Relaxed structures from a DFT study of Re on Cu's site in Cu2O (Pn-3m)

They can include metastable forms and reference structures, such as a clean host or a free molecule. Learned potentials proposed many of the starting structures, and made any amorphous part.

A periodic cell (35 Cu, 18 O and 1 Re atoms, charge -1, net moment 3 μB), relaxed in DD-RSH-CAM:
54
Lattice="0 -4.2466 -8.4931 -8.4931 0 4.2466 -4.2466 8.4931 0" pbc="T T T"
O -3.173 1.129 -7.432
Cu -4.227 -2.116 -6.366
Cu -6.281 -0.013 -6.378
Cu -2.199 0.049 -6.35
Cu -4.229 2.232 -6.409
Cu -6.303 4.28 -6.405
O -9.423 3.144 -5.492
O -5.258 -1.054 -5.282
O -5.303 3.208 -5.255
O -1.229 -0.987 -5.199
Cu -6.475 -2.387 -4.624
Cu -8.475 4.213 -4.355
Cu -8.52 -0.001 -4.303
Cu -6.384 2.113 -4.254
Cu -2.239 -2.125 -4.187
Cu -4.269 0.052 -4.225
Cu -2.128 2.138 -4.236
Cu -10.792 2.547 -4.223
Cu -4.254 4.293 -4.207
Re -8.431 -4.086 -4.077
O -7.459 1.029 -3.233
O -3.218 1.124 -3.168
O -7.528 5.258 -3.172
O -7.339 -2.95 -2.873
Cu -6.386 0.009 -2.152
Cu -8.502 2.088 -2.172
Cu -4.285 -2.124 -2.127
Cu -2.146 0.083 -2.111
Cu -4.244 2.2 -2.116
Cu -6.391 4.267 -2.136
Cu -4.198 6.461 -2.112
Cu -10.576 4.283 -2.008
Cu -8.573 -1.998 -1.948
O -5.292 -1.011 -1.091
O -9.512 3.127 -1.06
O -5.28 3.277 -1.073
O -5.301 7.52 -1.093
Cu -6.323 2.156 -0.062
Cu -8.531 0.038 -0.012
Cu -4.24 0.041 -0.011
Cu -2.06 2.122 -0.021
Cu -8.433 4.192 -0.023
Cu -4.188 4.303 -0.008
Cu -10.596 6.429 -0.005
Cu -6.303 6.413 -0.011
O -7.388 1.075 0.951
O -7.313 5.239 0.984
O -3.169 1.09 1.05
O -11.67 5.378 1.063
Cu -8.378 6.317 1.997
Cu -6.324 0.011 2.053
Cu -8.443 2.084 2.138
Cu -10.615 4.301 2.094
O -9.567 3.215 3.11

A periodic cell (35 Cu, 18 O and 1 Re atoms, charge -2), relaxed in DD-RSH-CAM with forces of up to 0.35 eV/Å left:
54
Lattice="0 -4.2466 -8.4931 -8.4931 0 4.2466 -4.2466 8.4931 0" pbc="T T T"
Re -0.068 -4.171 -8.377
O -3.147 1.017 -7.392
Cu -4.321 2.138 -6.438
Cu -6.36 4.361 -6.438
Cu -2.129 -0.041 -6.282
Cu -4.505 -1.876 -6.211
O -5.521 3.017 -5.278
O -9.498 3.135 -5.331
O -1.012 -1.002 -5.171
O -5.559 -0.766 -5.241
Cu -4.333 4.07 -4.404
Cu -6.497 -2.063 -4.316
Cu -8.64 -0.053 -4.268
Cu -8.457 4.229 -4.278
Cu -2.1 -2.093 -4.194
Cu -4.301 0.074 -4.197
Cu -6.519 1.986 -4.189
Cu -2.098 1.972 -4.173
Cu -10.598 2.115 -4.232
O -7.412 5.292 -3.19
O -7.316 -3.204 -3.108
O -7.547 0.898 -3.147
O -3.112 0.906 -3.092
Cu -3.834 6.222 -2.386
Cu -8.891 -2.277 -2.219
Cu -10.602 4.03 -2.152
Cu -6.31 4.243 -2.168
Cu -4.15 -2.081 -2.132
Cu -6.387 -0.061 -2.124
Cu -8.529 1.99 -2.078
Cu -4.155 2.06 -2.106
Cu -2.09 0.228 -1.576
O -4.584 7.302 -1.184
O -5.214 -0.999 -1.107
O -5.218 3.208 -1.129
O -9.552 3.037 -1.005
Cu -10.53 6.316 -0.235
Cu -8.475 4.213 -0.094
Cu -6.287 2.186 -0.025
Cu -4.164 4.226 -0.016
Cu -8.407 0.052 0.078
Cu -4.231 0.101 0.069
Cu -2.082 2.005 0.167
Cu -6.371 6.934 0.196
O -11.562 5.107 0.651
O -7.444 5.421 0.801
O -7.335 1.151 1.071
O -3.5 1.27 1.321
Cu -10.598 4.184 1.901
Cu -6.497 4.426 1.998
Cu -8.471 6.406 1.984
Cu -6.301 0.055 2.162
Cu -8.518 2.084 2.192
O -9.693 3.217 3.117

A periodic cell (35 Cu, 18 O and 1 Re atoms, charge +2), relaxed in DD-RSH-CAM with forces of up to 0.16 eV/Å left:
54
Lattice="0 -4.2466 -8.4931 -8.4931 0 4.2466 -4.2466 8.4931 0" pbc="T T T"
O -3.237 1.119 -7.485
Cu -4.278 2.252 -6.488
Cu -6.302 4.252 -6.496
Cu -4.248 -2.137 -6.431
Cu -2.187 0.053 -6.411
Cu -6.39 0.021 -6.347
O -5.296 -1.072 -5.361
O -1.128 -1.023 -5.354
O -5.306 3.245 -5.342
O -9.586 3.279 -5.24
Cu -6.36 -2.118 -4.275
Cu -4.269 0.023 -4.294
Cu -6.36 2.171 -4.275
Cu -4.226 4.256 -4.25
Cu -2.125 -2.079 -4.243
Cu -8.482 0.017 -4.228
Cu -10.74 2.278 -4.239
Cu -8.472 4.309 -4.192
O -7.43 -3.228 -3.172
O -7.413 1.096 -3.21
O -3.239 1.098 -3.213
O -7.37 5.344 -3.143
Cu -6.389 -0.004 -2.165
Cu -2.171 0.029 -2.157
Cu -4.232 6.344 -2.155
Cu -8.53 -2.112 -2.118
Cu -4.238 -2.12 -2.126
Cu -8.451 2.117 -2.099
Cu -4.289 2.135 -2.125
Cu -10.557 4.227 -2.057
Cu -6.348 4.251 -2.082
O -5.354 -1.091 -1.112
O -5.317 7.439 -1.067
O -9.488 3.157 -1.003
O -5.339 3.154 -1.021
Cu -4.288 -0.03 -0.052
Cu -8.549 -0.001 -0.024
Re -0.034 0.024 -0.005
Cu -2.045 2.012 -0.003
Cu -10.613 2.129 0.014
Cu -6.414 2.089 0.033
Cu -4.279 4.247 -0.009
Cu -10.619 6.336 -0.029
Cu -6.417 6.37 0.044
Cu -8.481 4.245 0.085
O -3.207 1.023 1.005
O -7.492 1.021 1.082
O -11.629 5.276 1.064
O -7.484 5.358 1.157
Cu -6.494 0.032 2.247
Cu -8.511 2.021 2.237
Cu -10.58 4.218 2.15
Cu -8.54 6.432 2.209
O -9.536 3.164 3.242

A periodic cell (35 Cu, 18 O and 1 Re atoms, net moment 2 μB), relaxed in DD-RSH-CAM with forces of up to 0.17 eV/Å left:
54
Lattice="0 -4.2466 -8.4931 -8.4931 0 4.2466 -4.2466 8.4931 0" pbc="T T T"
Re -4.242 4.234 -8.484
O -3.164 0.993 -7.407
Cu -6.253 4.207 -6.485
Cu -4.22 -2.144 -6.376
Cu -4.224 2.123 -6.408
Cu -2.133 -0.04 -6.322
O -5.25 -1.033 -5.346
O -9.532 3.225 -5.316
O -5.301 3.161 -5.317
O -1.086 -1.081 -5.238
Cu -6.318 -2.064 -4.276
Cu -8.509 0.053 -4.253
Cu -6.368 2.115 -4.255
Cu -4.236 4.217 -4.256
Cu -2.139 -2.139 -4.178
Cu -4.226 0.033 -4.248
Cu -2.153 2.12 -4.235
Cu -10.698 2.206 -4.23
Cu -8.468 4.255 -4.236
O -7.397 -3.058 -3.155
O -7.437 1.083 -3.178
O -3.189 1.078 -3.14
O -7.438 5.289 -3.122
Cu -10.653 4.23 -2.156
Cu -8.512 -2.082 -2.067
Cu -6.371 0.016 -2.14
Cu -2.117 0.029 -2.074
Cu -8.524 2.112 -2.131
Cu -4.252 2.129 -2.089
Cu -6.38 4.23 -2.065
Cu -4.215 6.341 -2.133
Cu -8.505 6.369 -2.107
O -5.318 -1.047 -1.081
O -9.603 3.152 -1.088
O -5.369 7.32 -1.078
O -5.317 3.165 -1.024
Cu -8.514 -0.005 0.044
Cu -4.26 -0.014 0.009
Cu -2.043 2.045 -0.002
Cu -6.384 2.115 0.041
Cu -8.56 4.195 0.016
Cu -4.229 4.192 0.037
Cu -6.437 6.309 0.045
Cu -10.608 6.36 -0.032
O -11.666 5.298 1.025
O -3.184 1.015 1.08
O -7.448 1.055 1.095
O -7.508 5.252 1.096
Cu -6.382 4.233 2.125
Cu -10.61 4.265 2.104
Cu -8.519 6.369 2.138
Cu -8.517 2.105 2.182
Cu -6.489 0.02 2.267
O -9.562 3.244 3.186

A periodic cell (35 Cu, 18 O and 1 Re atoms), relaxed in DD-RSH-CAM with forces of up to 0.11 eV/Å left:
54
Lattice="0 -4.2466 -8.4931 -8.4931 0 4.2466 -4.2466 8.4931 0" pbc="T T T"
O -3.197 1.043 -7.429
Cu -4.238 -2.108 -6.426
Cu -4.256 2.141 -6.351
Cu -6.361 4.214 -6.368
Cu -2.176 0.01 -6.318
O -5.247 -0.973 -5.404
O -9.495 3.106 -5.352
O -1.137 -0.999 -5.19
O -5.378 3.113 -5.225
Cu -6.436 -2.169 -4.596
Cu -8.571 -0.047 -4.313
Cu -10.617 2.119 -4.253
Cu -8.497 4.199 -4.272
Cu -2.184 -2.09 -4.174
Cu -4.231 0.021 -4.242
Cu -6.43 2.028 -4.203
Cu -2.102 2.054 -4.166
Cu -4.317 4.229 -4.242
Re -8.267 -3.994 -4.012
O -7.497 0.929 -3.197
O -7.488 5.287 -3.184
O -3.179 1.012 -3.101
O -7.227 -2.994 -2.972
Cu -8.916 -2.206 -2.201
Cu -10.671 3.853 -2.193
Cu -6.392 -0.069 -2.141
Cu -8.484 2.009 -2.088
Cu -4.247 2.126 -2.112
Cu -6.393 4.264 -2.135
Cu -8.509 6.352 -2.121
Cu -4.15 6.496 -2.082
Cu -2.01 0.093 -2.006
O -5.306 -1.084 -1.075
O -5.306 3.229 -1.1
O -9.487 3.065 -0.975
O -5.057 7.645 -0.895
Cu -8.476 0.022 0.038
Cu -4.26 -0.018 -0.011
Cu -6.342 2.143 -0.036
Cu -2.119 2.112 -0.033
Cu -8.442 4.228 -0.016
Cu -4.232 4.254 -0.026
Cu -10.646 6.375 -0.032
Cu -6.22 6.505 0.047
O -7.359 5.364 0.941
O -3.206 1.033 1.045
O -7.369 1.077 1.041
O -11.767 5.364 0.997
Cu -10.686 4.306 2.036
Cu -6.317 4.311 2.026
Cu -6.329 -0.001 2.145
Cu -8.471 2.139 2.107
Cu -8.432 6.351 2.05
O -9.641 3.224 3.065

A periodic cell (35 Cu, 18 O and 1 Re atoms, charge -1, net moment 1 μB), relaxed in DD-RSH-CAM:
54
Lattice="0 -4.2466 -8.4931 -8.4931 0 4.2466 -4.2466 8.4931 0" pbc="T T T"
O -3.171 1.101 -7.433
Cu -4.221 -2.079 -6.405
Cu -2.151 0.033 -6.366
Cu -4.205 2.267 -6.394
Cu -6.323 4.267 -6.39
O -5.223 -0.955 -5.367
O -9.494 3.17 -5.367
O -1.131 -1.001 -5.251
O -5.35 3.179 -5.229
Cu -6.479 -2.189 -4.647
Cu -8.582 -0.022 -4.345
Cu -8.467 4.246 -4.296
Cu -2.172 -2.081 -4.212
Cu -4.213 0.07 -4.24
Cu -6.412 2.08 -4.233
Cu -2.097 2.096 -4.194
Cu -10.634 2.226 -4.245
Cu -4.317 4.308 -4.232
Re -8.259 -4.027 -4.07
O -7.472 0.948 -3.252
O -7.467 5.316 -3.183
O -3.183 1.09 -3.112
O -7.166 -2.972 -2.943
Cu -8.854 -2.207 -2.258
Cu -6.385 -0.046 -2.175
Cu -8.479 2.024 -2.158
Cu -4.257 -2.113 -2.128
Cu -4.241 2.18 -2.098
Cu -6.384 4.284 -2.133
Cu -4.209 6.522 -2.062
Cu -2.061 0.114 -2.026
Cu -10.528 4.179 -2.035
O -5.3 -1.041 -1.093
O -5.304 3.26 -1.073
O -9.468 3.066 -1.022
O -5.205 7.6 -0.931
Cu -8.484 0.023 -0.016
Cu -4.275 0.022 -0.003
Cu -6.342 2.148 -0.043
Cu -2.079 2.116 -0.029
Cu -8.445 4.2 0
Cu -4.205 4.286 -0.013
Cu -10.643 6.442 -0.025
Cu -6.278 6.458 0.052
O -7.392 1.074 0.993
O -3.207 1.063 1.048
O -7.39 5.331 0.993
O -11.772 5.441 1.015
Cu -10.705 4.365 2.045
Cu -6.361 0.031 2.136
Cu -8.489 2.09 2.149
Cu -6.315 4.311 2.073
Cu -8.451 6.372 2.061
O -9.665 3.259 3.037

A periodic cell (35 Cu, 18 O and 1 Re atoms, charge +1, net moment 3 μB), relaxed in DD-RSH-CAM:
54
Lattice="0 -4.2466 -8.4931 -8.4931 0 4.2466 -4.2466 8.4931 0" pbc="T T T"
O -3.193 1.046 -7.463
Cu -6.238 4.229 -6.503
Cu -4.24 -2.167 -6.432
Cu -2.145 0.005 -6.391
Cu -4.247 2.136 -6.402
O -5.332 -1.126 -5.386
O -1.094 -1.058 -5.334
O -9.574 3.207 -5.285
O -5.293 3.207 -5.31
Cu -6.372 -2.152 -4.267
Cu -2.137 -2.107 -4.257
Cu -8.48 0.013 -4.269
Cu -4.303 -0.014 -4.335
Cu -6.359 2.129 -4.272
Cu -10.725 2.225 -4.229
Cu -4.21 4.243 -4.25
Cu -8.475 4.251 -4.233
O -3.275 1.087 -3.276
O -7.426 1.074 -3.211
O -7.404 5.314 -3.181
O -7.36 -3.182 -3.092
Cu -6.366 -0.017 -2.187
Cu -2.207 0.03 -2.225
Cu -4.283 2.124 -2.158
Cu -4.226 6.353 -2.185
Cu -8.487 -2.106 -2.103
Cu -4.238 -2.124 -2.146
Cu -8.456 2.111 -2.115
Cu -10.519 4.215 -2.064
Cu -6.363 4.257 -2.096
O -5.358 7.431 -1.203
O -5.316 -1.07 -1.108
O -5.314 3.162 -1.064
O -9.464 3.154 -1.003
Cu -8.518 -0.004 -0.028
Cu -4.252 -0.006 -0.046
Cu -2.008 2.014 -0.048
Cu -10.615 2.121 -0.017
Cu -6.379 2.108 0.001
Cu -4.257 4.224 -0.012
Cu -8.431 4.262 0.048
Cu -10.584 6.35 -0.032
Cu -6.356 6.405 -0.035
Re -4.255 8.488 -0.001
O -7.438 1.027 1.041
O -3.153 1.032 1.015
O -11.626 5.299 1.045
O -7.403 5.387 1.086
Cu -8.482 2.1 2.126
Cu -10.583 4.233 2.105
Cu -6.369 4.253 2.096
Cu -8.494 6.414 2.148
Cu -6.478 0.009 2.222
O -9.54 3.189 3.18

A periodic cell (36 Cu and 18 O atoms), relaxed in HSE06 with forces of up to 0.13 eV/Å left:
54
Lattice="0 -4.2466 -8.4931 -8.4931 0 4.2466 -4.2466 8.4931 0" pbc="T T T"
O -3.204 1.058 -7.439
Cu -4.281 -2.09 -6.374
Cu -2.139 0.005 -6.372
Cu -4.273 2.119 -6.384
Cu -6.393 4.258 -6.361
O -5.359 -1.022 -5.337
O -1.072 -1.046 -5.305
O -9.587 3.18 -5.327
O -5.342 3.168 -5.32
Cu -8.476 -4.235 -4.255
Cu -6.401 -2.093 -4.262
Cu -2.142 -2.115 -4.26
Cu -8.528 -0.005 -4.272
Cu -4.276 0.006 -4.259
Cu -10.641 2.119 -4.258
Cu -6.405 2.107 -4.261
Cu -2.146 2.107 -4.254
Cu -8.523 4.245 -4.27
Cu -4.267 4.243 -4.282
O -7.438 -3.161 -3.184
O -7.464 1.045 -3.198
O -3.192 1.036 -3.185
O -7.461 5.312 -3.214
Cu -6.39 4.256 -2.161
Cu -4.227 6.37 -2.162
Cu -8.504 -2.104 -2.123
Cu -4.249 -2.105 -2.142
Cu -6.373 0.01 -2.14
Cu -2.102 -0.011 -2.133
Cu -8.524 2.112 -2.141
Cu -4.252 2.12 -2.144
Cu -10.634 4.25 -2.133
O -5.287 -1.025 -1.077
O -9.588 3.169 -1.079
O -5.316 3.203 -1.107
O -5.27 7.43 -1.079
Cu -8.493 0.02 -0.006
Cu -4.237 0.033 0.001
Cu -2.146 2.141 -0.005
Cu -6.373 2.152 -0.031
Cu -8.526 4.254 -0.039
Cu -4.26 4.255 -0.028
Cu -10.605 6.393 -0.037
Cu -6.356 6.38 -0.031
O -7.425 1.093 1.042
O -11.682 5.319 1
O -7.467 5.337 1.007
O -3.195 1.101 1.079
Cu -6.381 0.016 2.104
Cu -8.511 2.137 2.099
Cu -10.64 4.252 2.077
Cu -6.417 4.28 2.084
Cu -8.524 6.384 2.088
O -9.593 3.188 3.151
